Calculated properties

When CuPtSbS3 (P21, #4) is calculated with DFT (r2SCAN), the cell volume per atom is 19 A^3/atom.

When ThCoGa (P-62m, #189) (ISPIN = 1) is calculated with DFT (r2SCAN), the cell volume per atom is 19 A^3/atom.

When CoHfF6 (R-3m) is calculated with r2SCAN+U, the cell volume per atom is 16 A^3/atom.

When Ba2Ta4Se5S3 (Cm) is calculated with r2SCAN+rVV10, the cell volume per atom is 24 A^3/atom.

We ran DFT-PBEsol on Fe4Ni5Ge3 (I-4m2, #119) and found that its cell volume per atom is 11 A^3/atom.

We ran r2SCAN+rVV10 on RbAuBr4 (C2/c, #15) and found that its cell volume per atom is 33 A^3/atom. Measurements on RbAuBr4 (P21/c) find a volume of 33.87 Å³/atom (diffraction).

When MnCoZn2 (I4/mmm) is calculated with DFT (r2SCAN), the cell volume per atom is 13 A^3/atom.

When CaGa2Te4 (I-4, #82) is calculated with r2SCAN+rVV10, the cell volume per atom is 33 A^3/atom.